orthorhombic CoS<sub>2</sub> (cobalt disulphide) in Pnnm, orthorhombic, double counting: fixed, bands: r2scan, kelvin: 600 by r²SCAN+DMFT at 600 K with a fixed double counting, paramagnetic → DMFT gap in the paramagnetic phase 0.0 eV, maximum persistent local magnetic moment along one axis in the paramagnetic state (DMFT) 0.76 μB, largest instantaneous local magnetic moment along one axis from DMFT 1.47 μB; vs measured: CoS2 (Pa-3): band gap 0 eV (a metal, no gap)
trigonal MgNb<sub>3</sub>Mn<sub>3</sub>Be<sub>5</sub> in P3m1, trigonal, double counting: fixed, bands: r2scan, kelvin: 600 by r²SCAN+DMFT at 600 K with a fixed double counting, paramagnetic → DMFT gap in the paramagnetic phase 0.0 eV, DMFT mass enhancement 1.20, linear specific-heat coefficient γ (DMFT, per f.u.) 16.8 mJ/(mol K²), maximum persistent local magnetic moment along one axis in the paramagnetic state (DMFT) 0.20 μB, largest instantaneous local magnetic moment along one axis from DMFT 1.93 μB
orthorhombic ScNb<sub>3</sub>Mn<sub>4</sub>Be<sub>4</sub> in Pmm2, orthorhombic, double counting: fixed, bands: pbesol, kelvin: 600 by PBEsol+DMFT at 600 K with a fixed double counting, paramagnetic → DMFT gap in the paramagnetic phase 0.0 eV, DMFT mass enhancement 1.40, linear specific-heat coefficient γ (DMFT, per f.u.) 40.2 mJ/(mol K²), maximum persistent local magnetic moment along one axis in the paramagnetic state (DMFT) 0.71 μB, largest instantaneous local magnetic moment along one axis from DMFT 2.18 μB
hexagonal Co<sub>3</sub>Rh in P6<sub>3</sub>/mmc, hexagonal, double counting: fixed, bands: r2scan, kelvin: 600 by r²SCAN+DMFT at 600 K with a fixed double counting, paramagnetic → DMFT gap in the paramagnetic phase 0.0 eV, maximum persistent local magnetic moment along one axis in the paramagnetic state (DMFT) 0.68 μB, largest instantaneous local magnetic moment along one axis from DMFT 1.60 μB
trigonal InVMo<sub>2</sub>Se<sub>6</sub> in P3m1, trigonal, double counting: fixed, bands: pbesol, kelvin: 600 by PBEsol+DMFT at 600 K with a fixed double counting, paramagnetic → DMFT gap in the paramagnetic phase 0.0 eV, DMFT mass enhancement 1.50, linear specific-heat coefficient γ (DMFT, per f.u.) 8.1 mJ/(mol K²), maximum persistent local magnetic moment along one axis in the paramagnetic state (DMFT) 0.70 μB, largest instantaneous local magnetic moment along one axis from DMFT 2.01 μB
LiCoNi4Ga2 in R-3m, double counting: fixed, bands: r2scan, kelvin: 600 by r²SCAN+DMFT at 600 K with a fixed double counting, paramagnetic → DMFT gap in the paramagnetic phase 0.0 eV, maximum persistent local magnetic moment along one axis in the paramagnetic state (DMFT) 1.00 μB, largest instantaneous local magnetic moment along one axis from DMFT 1.62 μB
NaCo9Si4 in I4/mcm, double counting: fixed, bands: pbesol, kelvin: 600 by PBEsol+DMFT at 600 K with a fixed double counting, paramagnetic → DMFT gap in the paramagnetic phase 0.0 eV, DMFT mass enhancement 1.69, linear specific-heat coefficient γ (DMFT, per f.u.) 97.1 mJ/(mol K²), maximum persistent local magnetic moment along one axis in the paramagnetic state (DMFT) 0.49 μB, largest instantaneous local magnetic moment along one axis from DMFT 1.49 μB
tetragonal Ti<sub>8</sub>VCo in P4/m, tetragonal, double counting: fixed, bands: pbesol, kelvin: 600 by PBEsol+DMFT at 600 K with a fixed double counting, paramagnetic → DMFT gap in the paramagnetic phase 0.0 eV, DMFT mass enhancement 1.45, linear specific-heat coefficient γ (DMFT, per f.u.) 58.9 mJ/(mol K²), maximum persistent local magnetic moment along one axis in the paramagnetic state (DMFT) 1.37 μB, largest instantaneous local magnetic moment along one axis from DMFT 2.30 μB
Fe7Pt4Ga in Pmmm, double counting: fixed, bands: pbesol, kelvin: 600 by PBEsol+DMFT at 600 K with a fixed double counting, paramagnetic → DMFT gap in the paramagnetic phase 0.0 eV, maximum persistent local magnetic moment along one axis in the paramagnetic state (DMFT) 2.58 μB, largest instantaneous local magnetic moment along one axis from DMFT 2.80 μB
monoclinic VPdAu in C2/c, monoclinic, double counting: fixed, bands: r2scan, kelvin: 600 by r²SCAN+DMFT at 600 K with a fixed double counting, paramagnetic → DMFT gap in the paramagnetic phase 0.0 eV, maximum persistent local magnetic moment along one axis in the paramagnetic state (DMFT) 0.92 μB, largest instantaneous local magnetic moment along one axis from DMFT 2.20 μB
monoclinic CsLiFeCrV<sub>2</sub>O<sub>9</sub> in P2<sub>1</sub>/m, monoclinic, double counting: following, kelvin: 600 by PBEsol+DMFT at 600 K, paramagnetic → DMFT gap in the paramagnetic phase 1.6 eV, maximum persistent local magnetic moment along one axis in the paramagnetic state (DMFT) 4.67 μB, largest instantaneous local magnetic moment along one axis from DMFT 4.71 μB
tetragonal TiNbMn<sub>4</sub>SnSb in P4/mmm, tetragonal, double counting: fixed, bands: r2scan, kelvin: 600 by r²SCAN+DMFT at 600 K with a fixed double counting, paramagnetic → DMFT gap in the paramagnetic phase 0.0 eV, maximum persistent local magnetic moment along one axis in the paramagnetic state (DMFT) 0.88 μB, largest instantaneous local magnetic moment along one axis from DMFT 2.17 μB
Ti2V3N5 in C2/m by PBEsol+DMFT at 600 K with a fixed double counting, paramagnetic → DMFT gap in the paramagnetic phase 0.0 eV, DMFT mass enhancement 1.79, linear specific-heat coefficient γ (DMFT, per f.u.) 32.4 mJ/(mol K²), largest instantaneous local magnetic moment along one axis from DMFT 1.88 μB, maximum persistent local magnetic moment along one axis in the paramagnetic state (DMFT) 0.69 μB
cubic CrTi<sub>3</sub>N<sub>4</sub> in Pm-3m, cubic, double counting: following, bands: r2scan, kelvin: 600 by r²SCAN+DMFT at 600 K, paramagnetic → DMFT gap in the paramagnetic phase 0.0 eV, maximum persistent local magnetic moment along one axis in the paramagnetic state (DMFT) 1.60 μB, largest instantaneous local magnetic moment along one axis from DMFT 2.16 μB
trigonal TiV<sub>2</sub>N<sub>3</sub> in P-3m1, trigonal, double counting: following, bands: r2scan, kelvin: 600 by r²SCAN+DMFT at 600 K, paramagnetic → DMFT gap in the paramagnetic phase 0.0 eV
LiCo4Mn5Si10N20 in I-4, double counting: following, kelvin: 600 by r²SCAN+DMFT at 600 K, paramagnetic → DMFT gap in the paramagnetic phase 0.0 eV, maximum persistent local magnetic moment along one axis in the paramagnetic state (DMFT) 4.55 μB, largest instantaneous local magnetic moment along one axis from DMFT 4.60 μB
monoclinic Th<sub>4</sub>CoPd<sub>14</sub>In in C2/m, monoclinic, double counting: fixed, bands: pbesol, kelvin: 600 by PBEsol+DMFT at 600 K with a fixed double counting, paramagnetic → DMFT gap in the paramagnetic phase 0.0 eV, DMFT mass enhancement 2.77, linear specific-heat coefficient γ (DMFT, per f.u.) 48.8 mJ/(mol K²), maximum persistent local magnetic moment along one axis in the paramagnetic state (DMFT) 1.17 μB, largest instantaneous local magnetic moment along one axis from DMFT 1.65 μB
hexagonal NbMnGe in P-62m, hexagonal, double counting: fixed, bands: pbesol, kelvin: 600 by PBEsol+DMFT at 600 K with a fixed double counting, paramagnetic → DMFT gap in the paramagnetic phase 0.0 eV, maximum persistent local magnetic moment along one axis in the paramagnetic state (DMFT) 2.37 μB, largest instantaneous local magnetic moment along one axis from DMFT 2.89 μB
orthorhombic YFe<sub>2</sub>C<sub>2</sub> in Fddd, orthorhombic, double counting: fixed, bands: r2scan, kelvin: 600 by r²SCAN+DMFT at 600 K with a fixed double counting, paramagnetic → DMFT gap in the paramagnetic phase 0.0 eV, DMFT mass enhancement 1.22, linear specific-heat coefficient γ (DMFT, per f.u.) 8.3 mJ/(mol K²), maximum persistent local magnetic moment along one axis in the paramagnetic state (DMFT) 0.15 μB, largest instantaneous local magnetic moment along one axis from DMFT 1.70 μB
cubic Zr<sub>4</sub>MnRuO in F-43m, cubic, double counting: fixed, bands: r2scan, kelvin: 600 by r²SCAN+DMFT at 600 K with a fixed double counting, paramagnetic → DMFT gap in the paramagnetic phase 0.0 eV, DMFT mass enhancement 1.38, linear specific-heat coefficient γ (DMFT, per f.u.) 12.2 mJ/(mol K²), local magnetic moment at long times in dynamical mean-field theory 0.89 μB, DMFT local moment μ<sub>loc</sub> (instantaneous) 2.36 μB
A15 V3Pt in Pm-3n, double counting: fixed, bands: r2scan, kelvin: 600 by r²SCAN+DMFT at 600 K with a fixed double counting, paramagnetic → DMFT gap in the paramagnetic phase 0.0 eV, DMFT mass enhancement 1.30, linear specific-heat coefficient γ (DMFT, per f.u.) 18.9 mJ/(mol K²), maximum persistent local magnetic moment along one axis in the paramagnetic state (DMFT) 0.20 μB, largest instantaneous local magnetic moment along one axis from DMFT 1.85 μB; vs measured: V3Pt (Pm-3n): band gap 0 eV (a metal, no gap)
hexagonal CrCoP in P-62m, hexagonal, double counting: fixed, bands: r2scan, kelvin: 600 by r²SCAN+DMFT at 600 K with a fixed double counting, paramagnetic → DMFT gap in the paramagnetic phase 0.0 eV, local magnetic moment at long times in dynamical mean-field theory 1.39 μB, DMFT local moment μ<sub>loc</sub> (instantaneous) 2.4 μB
orthorhombic FePd<sub>2</sub> in Fddd, orthorhombic by PBEsol+DMFT at 600 K with a fixed double counting, paramagnetic → DMFT gap in the paramagnetic phase 0.0 eV, largest instantaneous local magnetic moment along one axis from DMFT 3.07 μB, maximum persistent local magnetic moment along one axis in the paramagnetic state (DMFT) 2.95 μB
trigonal NaNb<sub>6</sub>Se<sub>8</sub> in P-3, trigonal by PBEsol+DMFT at 600 K with a fixed double counting, paramagnetic → DMFT gap in the paramagnetic phase 0.0 eV, DMFT mass enhancement 1.10, linear specific-heat coefficient γ (DMFT, per f.u.) 6.8 mJ/(mol K²), largest instantaneous local magnetic moment along one axis from DMFT 1.66 μB, maximum persistent local magnetic moment along one axis in the paramagnetic state (DMFT) 0.06 μB
tetragonal Ti<sub>3</sub>Si in I-4, tetragonal, double counting: fixed, bands: pbesol, kelvin: 600 by PBEsol+DMFT at 600 K with a fixed double counting, paramagnetic → DMFT gap in the paramagnetic phase 0.0 eV, DMFT mass enhancement 1.22, linear specific-heat coefficient γ (DMFT, per f.u.) 14.9 mJ/(mol K²), maximum persistent local magnetic moment along one axis in the paramagnetic state (DMFT) 0.19 μB, largest instantaneous local magnetic moment along one axis from DMFT 1.67 μB
Nb2Fe in Pmmm, double counting: fixed, bands: pbesol, kelvin: 600 by PBEsol+DMFT at 600 K with a fixed double counting, paramagnetic → DMFT gap in the paramagnetic phase 0.0 eV, DMFT mass enhancement 1.79, linear specific-heat coefficient γ (DMFT, per f.u.) 16.0 mJ/(mol K²), maximum persistent local magnetic moment along one axis in the paramagnetic state (DMFT) 0.90 μB, largest instantaneous local magnetic moment along one axis from DMFT 1.96 μB
monoclinic CoBeB in Cc, monoclinic, double counting: fixed, bands: r2scan, kelvin: 600 by r²SCAN+DMFT at 600 K with a fixed double counting, paramagnetic → DMFT gap in the paramagnetic phase 0.0 eV, DMFT mass enhancement 1.23, linear specific-heat coefficient γ (DMFT, per f.u.) 2.6 mJ/(mol K²), maximum persistent local magnetic moment along one axis in the paramagnetic state (DMFT) 0.08 μB, largest instantaneous local magnetic moment along one axis from DMFT 1.32 μB
orthorhombic Ti<sub>4</sub>CoPd<sub>11</sub> in Amm2, orthorhombic, double counting: fixed, bands: pbesol, kelvin: 600 by PBEsol+DMFT at 600 K with a fixed double counting, paramagnetic → DMFT gap in the paramagnetic phase 0.0 eV, DMFT mass enhancement 1.31, linear specific-heat coefficient γ (DMFT, per f.u.) 9.7 mJ/(mol K²), maximum persistent local magnetic moment along one axis in the paramagnetic state (DMFT) 0.37 μB, largest instantaneous local magnetic moment along one axis from DMFT 1.61 μB
ScCoPdIn in P4/nmm, double counting: fixed, bands: pbesol, kelvin: 600 by PBEsol+DMFT at 600 K with a fixed double counting, paramagnetic → DMFT gap in the paramagnetic phase 0.0 eV, DMFT mass enhancement 2.04, linear specific-heat coefficient γ (DMFT, per f.u.) 20.2 mJ/(mol K²), maximum persistent local magnetic moment along one axis in the paramagnetic state (DMFT) 0.64 μB, largest instantaneous local magnetic moment along one axis from DMFT 1.52 μB
hexagonal Ti<sub>3</sub>Mn<sub>2</sub>Si<sub>3</sub> in P6<sub>3</sub>/mcm, hexagonal, double counting: fixed, bands: pbesol, kelvin: 600 by PBEsol+DMFT at 600 K with a fixed double counting, paramagnetic → DMFT gap in the paramagnetic phase 0.0 eV, DMFT mass enhancement 2.27, linear specific-heat coefficient γ (DMFT, per f.u.) 61.6 mJ/(mol K²), local magnetic moment at long times in dynamical mean-field theory 1.30 μB, DMFT local moment μ<sub>loc</sub> (instantaneous) 2.29 μB
tetragonal Ni<sub>4</sub>Pd<sub>5</sub>Cu in P4/m, tetragonal, double counting: fixed, bands: pbesol, kelvin: 600 by PBEsol+DMFT at 600 K with a fixed double counting, paramagnetic → DMFT gap in the paramagnetic phase 0.0 eV, DMFT mass enhancement 2.11, linear specific-heat coefficient γ (DMFT, per f.u.) 123.5 mJ/(mol K²), maximum persistent local magnetic moment along one axis in the paramagnetic state (DMFT) 0.58 μB, largest instantaneous local magnetic moment along one axis from DMFT 1.06 μB
rhombohedral MnZn<sub>2</sub>As<sub>2</sub> in R-3m, rhombohedral, double counting: fixed, bands: r2scan, kelvin: 600 by r²SCAN+DMFT at 600 K with a fixed double counting, paramagnetic → DMFT gap in the paramagnetic phase 0.0 eV, maximum persistent local magnetic moment along one axis in the paramagnetic state (DMFT) 4.28 μB, largest instantaneous local magnetic moment along one axis from DMFT 4.34 μB